Calculations on KO3Br in R3m (at 4.5 GPa) with PBEsol yield a lowest optical phonon frequency at Γ (imaginary shown as negative) of 122.0 cm⁻¹.
With r2SCAN+rVV10, we obtain for ZrTa2C3 in P-3m1 a DOS near EF (about ±0.2 eV) of 0.270 states/eV per atom.
With HSE06@PBE, we obtain for B6O in R-3m (biaxial ε∥ = -2%, (0001) plane) a computed energy gap of 2.92 eV.
With PBEsol, we obtain for TiMo in Pm-3m a ρ_calc of 7.824 g/cm3, a mean NN distance of 2.707 Å, an a of 3.125 Å and an average of the 8 shortest interatomic distances from the Mo site of 2.707 Å.
Calculations on WSi in P-6m2 with PET-OMAD-S (machine-learned potential) (remark: without LO-TO splitting) yield a maximum zone-center phonon frequency (no LO-TO splitting) of 436 cm⁻¹.
Calculations on rutile RuO2 with WC yield a DOS near EF (about ±0.2 eV) of 0.557 states/eV per atom.
With PET-OMAD-S (machine-learned potential), we obtain for SrCa3 in Pm-3m a vt (polycrystal) of 1.989 km/s and a Debye temperature derived from elastic moduli of 188.3 K.
Calculations on B3 AlAs with PBEsol on HSE06 bands + spin-orbit coupling yield a directionally averaged electron mobility at room temperature of 461.8 cm2/V·s, an electron mobility along the stress direction at room temperature of 461.8 cm2/V·s, a mean electron mobility transverse to the applied stress at room temperature of 461.8 cm2/V·s, a Tr(μh)/3 at room temperature of 188.1 cm2/V·s, a μp (∥ stress, 300 K) of 188.1 cm2/V·s and a μp (⊥ stress, avg., 300 K) of 188.1 cm2/V·s. In the lab, it shows an electron mobility of 280 cm²/(V s) (300 K, weak doping limit) and a hole mobility of 105 cm²/(V s) (300 K, Hall mobility, relatively pure samples).
With PBEsol, we obtain for Ti2CuAl in P4/mmm a ρ_calc of 5.281 g/cm3, a mean NN distance of 2.695 Å, an a of 3.812 Å, a c lattice constant of 4.031 Å and an average of the 12 shortest interatomic distances from the Ti site of 2.748 Å.
With LDA, we obtain for Li2CuGe in F-43m a V/N of 12.4 Å^3/atom.
Calculations on RuWMo2 in Fm-3m with r²SCAN yield a V/N of 15.3 Å^3/atom.
With LDA, we obtain for zinc-blende BeSe in F-43m (at a pressure of 12 GPa) an incompressibility of 128 GPa. In the lab, BeSe (F-43m) at ambient pressure shows a bulk modulus of 92.2 GPa.
Calculations on Ga2AlAs3 in I-4m2 with RPBE yield a hole effective mass (harmonic mean over directions) of 0.095 m₀.
Calculations on ScGaAlN3 in I4mm with PET-MAD-S 1.6 (machine-learned potential) yield a stiffness matrix element C44 of 195.1 GPa, a ν_VRH of 0.210, a longitudinal wave velocity of the polycrystalline aggregate of 9.164 km/s, a vt (polycrystal) of 5.550 km/s and a Debye temperature derived from elastic moduli of 855.5 K.
With PBEsol, we obtain for NaGaTe2 in I-42d a lowest optical phonon frequency at Γ (imaginary shown as negative) of 29.47 cm⁻¹.
With PBEsol, we obtain for MgCu2-type CaAl2 a V/N of 20.9 Å^3/atom. In experiments on it, the volume is 21.49 Å³/atom (diffraction).